Computed values

optB88-vdW run on WS2 in P63/mmc, sheet, 1 layer finished: electron affinity (EA) = 4.00 eV [observed: WS2 (R3m): electron affinity 3.62 eV (film, 1 layer, inverse photoemission with UPS)]
HSE06@PBE run on Sn3S2Se4 in Cm, no. 8, isolated sheet, 2 layers (remark: doubtful) finished: electron affinity (EA) = 4.97 eV
PBEsol+D3(BJ) run on Ga2AlAs2Sb in Imm2, no. 44, (010) facet, 8.3 Å film finished: electron affinity (EA) = 4.11 eV
rSCAN run on α-germanium, (110) facet, 10.0 Å film, hydrogen-capped finished: electron affinity (EA) = 3.60 eV
LDA run on Cd3ZnS2Se2 in Cm, no. 8, (010) facet, 10.3 Å film finished: electron affinity (EA) = 4.24 eV
PBEsol run on wurtzite cuprous chloride, (11-20) facet, 7.5 Å film finished: electron affinity (EA) = 3.99 eV
PBEsol run on AlBNP in Cm, (010) surface, 6.1 Å film finished: electron affinity (EA) = 3.77 eV
LDA run on MgV2O6 in C2/m, (010) surface, 6.9 Å film finished: electron affinity (EA) = 5.27 eV
PBEsol run on alpha-quartz silicon dioxide in P3221, no. 154, (0001) facet, 10.9 Å film finished: electron affinity (EA) = 4.62 eV [observed: SiO2 (phase not stated): electron affinity 0.9 eV]
HSE06@PBE run on SnSi2Ge3 in I-4m2, no. 119, (100) facet, 8.2 Å film, hydrogen-capped finished: electron affinity (EA) = 3.24 eV
HSE06@PBE run on NaGaTe2 in I4/mcm, (101) surface, 13.0 Å film finished: electron affinity (EA) = 3.93 eV
PBEsol run on theta-aluminium oxide in C2/m, no. 12, (001) facet, 10.9 Å film finished: electron affinity (EA) = 3.85 eV [observed: Al2O3 (amorphous): electron affinity 3 eV]
PBEsol+D3 run on Ga2TeSe in R3m, no. 160, isolated sheet, 2 layers (remark: doubtful) finished: electron affinity (EA) = 3.86 eV
PBEsol run on CdMnCl4, isolated sheet finished: electron affinity (EA) = 4.40 eV
PBE+D3 run on SnSiGe2 in Fmm2, no. 42, (010) facet, 14.8 Å film, hydrogen-capped finished: electron affinity (EA) = 4.08 eV
PBE+D3(BJ) run on 4H-tin(IV) sulfide, isolated sheet, 3 layers finished: electron affinity (EA) = 5.31 eV [observed: SnS2 (P-3m1): electron affinity 4.16 eV (single crystal, 300 K, slight surface contamination, possible band bending, XPS and IPES)]
r2SCAN run on boron nitride (BN) in P-6m2, no. 187, isolated sheet, 2 layers (remark: doubtful) finished: electron affinity (EA) = 1.03 eV [observed: BN (cubic, F-43m): electron affinity -0.3 eV]
r2SCAN+D3(BJ) run on Mo2S3Te in Cm, no. 8, isolated sheet, 2 layers (remark: doubtful) finished: electron affinity (EA) = 5.56 eV
PBE+D3(BJ) run on GaAlP2 in P3m1, no. 156, (11-20) facet, 3.9 Å film finished: electron affinity (EA) = 3.77 eV
PBE+D3(BJ) run on CsGaS2-mC16 in C2/c, no. 15, (100) facet, 10.7 Å film finished: electron affinity (EA) = 2.47 eV
PBEsol run on rhombohedral germanium monotelluride, (11-20) facet, 8.4 Å film finished: electron affinity (EA) = 3.97 eV [observed: GeTe (R3m): electron affinity 4.2 eV (2e+20 carriers per cm³, from Al-Al2O3-GeTe junction, tunnelling)]
PBEsol run on HfSnS4 in Pc, no. 7, (010) facet, 12.6 Å film finished: electron affinity (EA) = 5.44 eV
r2SCAN+D4 run on β-Si3N4 in P63/m, (0001) surface, 4.4 Å film finished: electron affinity (EA) = 4.30 eV [observed: Si3N4 (amorphous): electron affinity 2 eV]
PBEsol run on tetragonal zirconium oxide, (100) facet, 3.6 Å film finished: electron affinity (EA) = 2.61 eV [observed: ZrO2 (phase not stated): electron affinity 2.4 eV]
r2SCAN+rVV10 run on InTeI in P21/c, no. 14, isolated sheet, 2 layers finished: electron affinity (EA) = 4.56 eV
HSE06@PBE run on In2Ga3P5 in Cm, (010) surface, 8.0 Å film finished: electron affinity (EA) = 3.72 eV
PBE+D3(BJ) run on bismuth(III) telluride (Bi2Te3) in R-3m, no. 166, isolated sheet, 2 layers finished: electron affinity (EA) = 4.41 eV [observed: Bi2Te3 (R-3m): electron affinity 5.2 eV]
PBE run on B3 aluminium antimonide, (110) facet, 6.5 Å film finished: electron affinity (EA) = 4.84 eV [observed: electron affinity 3.65 eV (single crystal, (110) face, photoelectric threshold minus gap)]
PBE0@PBE run on PbSnSSe in R3m, (11-20) surface, 8.4 Å film finished: electron affinity (EA) = 3.04 eV
HSE06 run on Pb3Sn2S5 in C2/m, no. 12, (010) facet, 8.4 Å film finished: electron affinity (EA) = 3.23 eV
HSE06 run on rock-salt cadmium(II) sulfide, (001) facet, 8.1 Å film finished: electron affinity (EA) = 4.69 eV [observed: CdS (P63mc): electron affinity 4.5 eV (approximate value)]
PBEsol run on CaSb2 in Cmcm, (100) surface, 4.6 Å film finished: electron affinity (EA) = 3.80 eV